DFT results

Q: What does GGA-PBEsol give for W2NbMoGe2Si6 in Pm (+2% biaxial strain in the (001) plane)?
A: The cell parameter a is 6.617 Å, the length of lattice vector b is 3.300 Å, the lattice parameter c is 7.939 Å, the mass density is 8.338 g/cm³, the mean nearest-neighbour (NN) spacing is 2.607 Å and the shortest W–X distance (X in the first shell) is 2.589 Å.

Task: estimate the GGA-PBEsol result for a two-dimensional crystal of InSb3Te6.
Answer: cell parameter a 4.242 Å, length of lattice vector b 7.292 Å, mean nearest-neighbour (NN) spacing 2.972 Å and out-of-plane distance between the outermost atoms 7.295 Å

Q: What does GGA-PBEsol give for PbAlGeH in P3m1 (-1.5% uniaxial strain along [0001])?
A: The cell parameter a is 4.239 Å, the lattice parameter c is 4.670 Å, the mass density is 7.035 g/cm³, the mean nearest-neighbour (NN) spacing is 2.117 Å, the shortest H–X distance (X in the first shell) is 1.731 Å and the longest H bond length in the first coordination shell is 1.731 Å.

Task: estimate the GGA-PBE result for La6CoNi6Al16 in Fm-3m.
Answer: cell parameter a 12.73 Å

Q: What does GGA-PBE give for Pt2Ni2GeSi3 in P4mm (-2% biaxial strain in the (001) plane)?
A: The cell parameter a is 3.291 Å, the lattice parameter c is 9.992 Å, the mass density is 10.20 g/cm³, the mean nearest-neighbour (NN) spacing is 2.368 Å, the shortest Pt–X distance (X in the first shell) is 2.432 Å and the longest Pt bond length in the first coordination shell is 2.972 Å.

Task: estimate the GGA-PBE result for Co2NiIn in I4/mmm (+1.2% biaxial strain in the (001) plane).
Answer: cell parameter a 3.747 Å, lattice parameter c 7.558 Å, mass density 9.118 g/cm³, mean nearest-neighbour (NN) spacing 2.650 Å, shortest Ni–X distance (X in the first shell) 2.650 Å and longest Ni bond length in the first coordination shell 2.661 Å

Task: estimate the r²SCAN result for a two-dimensional crystal of Sb2Se2Te.
Answer: cell parameter a 4.118 Å, mean nearest-neighbour (NN) spacing 2.879 Å, out-of-plane distance between the outermost atoms 7.144 Å, shortest Se–X distance (X in the first shell) 2.811 Å and longest Se bond length in the first coordination shell 2.811 Å

Q: What does GGA-PBEsol give for a two-dimensional crystal of Nb2Se2STe (-1% uniaxial strain in its plane, at right angles to a shortest lattice vector)?
A: The cell parameter a is 3.438 Å, the length of lattice vector b is 5.924 Å, the mean nearest-neighbour (NN) spacing is 2.539 Å, the out-of-plane distance between the outermost atoms is 3.495 Å, the shortest Nb–X distance (X in the first shell) is 2.424 Å and the longest Nb bond length in the first coordination shell is 2.794 Å.

Q: What does PBE+D3(BJ) give for In4O3 in P2_1/m?
A: The cell parameter a is 6.882 Å, the length of lattice vector b is 3.261 Å, the lattice parameter c is 11.13 Å, the mass density is 6.991 g/cm³, the mean nearest-neighbour (NN) spacing is 2.265 Å and the angle between the a and c axes of the conventional cell is 105.2 degrees.

Q: What does GGA-PBE give for NbTi3Si2Ge2 in Pmmm (+1.5% uniaxial strain along [001])?
A: The cell parameter a is 3.611 Å, the length of lattice vector b is 4.578 Å, the lattice parameter c is 7.647 Å, the mass density is 5.752 g/cm³, the mean nearest-neighbour (NN) spacing is 2.622 Å and the shortest Ge–X distance (X in the first shell) is 2.624 Å.

Q: What does GGA-PBEsol give for MoMn5Ir2 in Amm2 (+1.6% biaxial strain in the (010) plane)?
A: The cell parameter a is 4.158 Å, the length of lattice vector b is 5.163 Å, the lattice parameter c is 9.140 Å, the mass density is 12.78 g/cm³, the mean nearest-neighbour (NN) spacing is 2.475 Å and the shortest Mn–X distance (X in the first shell) is 2.430 Å.

Task: estimate the GGA-PBEsol result for Li2CuBr3 in P-3m1.
Answer: cell parameter a 3.811 Å, lattice parameter c 9.212 Å, mass density 4.545 g/cm³ and mean nearest-neighbour (NN) spacing 2.667 Å

Q: What does GGA-PBEsol give for Ta3Ru2 in P4/mmm (at 3 GPa)?
A: The cell parameter a is 3.173 Å, the lattice parameter c is 15.62 Å, the mass density is 15.73 g/cm³, the mean nearest-neighbour (NN) spacing is 2.726 Å, the shortest Ta–X distance (X in the first shell) is 2.705 Å and the longest Ta bond length in the first coordination shell is 3.273 Å.

Task: estimate the GGA-PBEsol result for YScTa2O8 in P2 (+1.6% uniaxial strain along [010]).
Answer: cell parameter a 4.927 Å, length of lattice vector b 5.741 Å, lattice parameter c 5.172 Å, mass density 7.088 g/cm³, mean nearest-neighbour (NN) spacing 1.966 Å and shortest Y–X distance (X in the first shell) 2.185 Å

Q: What does GGA-PBE give for HfSi2O6 in C222 (-2% uniaxial strain along [010])?
A: The cell parameter a is 5.226 Å, the length of lattice vector b is 9.703 Å, the lattice parameter c is 6.085 Å, the mass density is 3.559 g/cm³, the mean nearest-neighbour (NN) spacing is 1.663 Å and the shortest Hf–X distance (X in the first shell) is 1.944 Å.

Task: estimate the GGA-PBE result for ErFe5Al7 in Imm2.
Answer: cell parameter a 5.007 Å, length of lattice vector b 8.636 Å and lattice parameter c 8.625 Å

Q: What does GGA-PBE give for BaSc2TiO6 in R32?
A: The cell parameter a is 5.669 Å, the lattice parameter c is 14.69 Å, the mass density is 4.522 g/cm³ and the mean nearest-neighbour (NN) spacing is 1.993 Å.

Q: What does GGA-PBE give for ZrTi5N4O6 in Cm (-0.5% biaxial strain in the (001) plane)?
A: The cell parameter a is 9.973 Å, the length of lattice vector b is 3.867 Å, the lattice parameter c is 10.02 Å, the mass density is 4.150 g/cm³, the mean nearest-neighbour (NN) spacing is 1.974 Å and the shortest Zr–X distance (X in the first shell) is 2.002 Å.

Task: estimate the PBE+U result for NaCrVO4 in Pnma.
Answer: cell parameter a 9.304 Å, length of lattice vector b 3.015 Å and lattice parameter c 10.52 Å

Task: estimate the GGA-PBEsol result for SrTiO3 in P6_3/mmc (+3.6% biaxial strain in the (0001) plane).
Answer: cell parameter a 5.749 Å, lattice parameter c 13.41 Å, mass density 4.761 g/cm³, mean nearest-neighbour (NN) spacing 2.096 Å, shortest Ti–X distance (X in the first shell) 1.921 Å and longest Ti bond length in the first coordination shell 2.019 Å
In the lab, unstrained SrTiO3 (perovskite, Pm-3m) shows a density of 5.12 g/cm³ (from unit-cell volume).

Task: estimate the GGA-PBEsol result for SnGe3O8 in Immm.
Answer: cell parameter a 5.948 Å, length of lattice vector b 6.345 Å, lattice parameter c 6.444 Å, mass density 6.345 g/cm³ and mean nearest-neighbour (NN) spacing 1.906 Å

Q: What does GGA-PBEsol give for TiMoIr3Co3 in P-4m2 (+2% biaxial strain in the (001) plane)?
A: The cell parameter a is 3.787 Å, the lattice parameter c is 7.269 Å, the mass density is 14.29 g/cm³, the mean nearest-neighbour (NN) spacing is 2.599 Å, the shortest Ir–X distance (X in the first shell) is 2.584 Å and the longest Ir bond length in the first coordination shell is 2.679 Å.

Task: estimate the r²SCAN result for Li2W2O7 in P-1 (+1% biaxial strain in the (001) plane).
Answer: cell parameter a 5.124 Å, length of lattice vector b 7.114 Å, lattice parameter c 8.289 Å, mass density 5.941 g/cm³, mean nearest-neighbour (NN) spacing 1.836 Å and shortest O–X distance (X in the first shell) 1.741 Å
Experimentally, Li2W2O7 (P-1) has a = 5.056, b = 7.05, c = 8.29 Å (single crystal, single-crystal X-ray diffraction, on the paper's own axes).

Q: What does r2SCAN+D3(BJ) give for TiOCl in Pmmn (-3% biaxial strain in the (001) plane)?
A: The cell parameter a is 3.149 Å, the length of lattice vector b is 3.877 Å, the lattice parameter c is 7.711 Å, the mass density is 3.503 g/cm³, the mean nearest-neighbour (NN) spacing is 2.091 Å and the shortest Ti–X distance (X in the first shell) is 1.946 Å.
Measurements on TiOCl (orthorhombic undistorted, Pmmn) find a = 3.786, c = 8.045 Å (diffraction, on the paper's own axes). Measurements on unstrained TiOCl (orthorhombic, Pmmn) find a density of 3.14 g/cm³.

Q: What does GGA-PBE give for CsAu2I3 in Cmcm?
A: The cell parameter a is 11.97 Å, the length of lattice vector b is 15.02 Å, the lattice parameter c is 5.686 Å, the mass density is 5.898 g/cm³ and the mean nearest-neighbour (NN) spacing is 3.031 Å.

Task: estimate the GGA-PBE result for YNi2B2C in I4/mmm.
Answer: cell parameter a 3.544 Å, lattice parameter c 10.41 Å, mass density 6.094 g/cm³, mean nearest-neighbour (NN) spacing 1.862 Å, shortest Y–X distance (X in the first shell) 2.506 Å and longest Y bond length in the first coordination shell 2.506 Å
Experiment gives it a = 3.527, c = 10.553 Å (100 K).

Q: What does r²SCAN give for Ba2SrTi3O9 in Pm (+1.2% biaxial strain in the (001) plane)?
A: The cell parameter a is 4.043 Å, the length of lattice vector b is 4.004 Å, the lattice parameter c is 11.81 Å, the mass density is 5.643 g/cm³, the mean nearest-neighbour (NN) spacing is 2.089 Å and the shortest Ba–X distance (X in the first shell) is 2.796 Å.

Task: estimate the PBE+U result for PbCo3Mn4O12 in R-3.
Answer: cell parameter a 10.52 Å and lattice parameter c 6.468 Å

Task: estimate the GGA-PBEsol result for Ti2InN MAX phase (at 6 GPa).
Answer: cell parameter a 3.014 Å, lattice parameter c 13.75 Å, mass density 6.894 g/cm³, mean nearest-neighbour (NN) spacing 2.274 Å, shortest N–X distance (X in the first shell) 2.062 Å and longest N bond length in the first coordination shell 2.062 Å
As measured, Ti2InN (P63/mmc) at ambient pressure has a density of 6.54 g/cm³ (theoretical density from lattice parameters). As measured, Ti2InN (hexagonal, P63/mmc) at ambient pressure has a = 3.07, c = 13.97 Å.

Task: estimate the GGA-PBE result for Er2GeFe2S7 in P-421m.
Answer: cell parameter a 9.259 Å and lattice parameter c 6.076 Å

Q: What does GGA-PBEsol give for InGa5N6 in Cm (-0.5% biaxial strain in the (001) plane)?
A: The cell parameter a is 11.92 Å, the length of lattice vector b is 3.217 Å, the lattice parameter c is 7.730 Å, the mass density is 6.354 g/cm³, the mean nearest-neighbour (NN) spacing is 1.952 Å and the shortest N–X distance (X in the first shell) is 1.913 Å.

Task: estimate the GGA-PBE result for Ga2Al5P2As5 in R3m.
Answer: cell parameter a 4.010 Å, lattice parameter c 68.73 Å, mass density 3.700 g/cm³, mean nearest-neighbour (NN) spacing 2.441 Å, shortest Al–X distance (X in the first shell) 2.388 Å and longest Al bond length in the first coordination shell 2.481 Å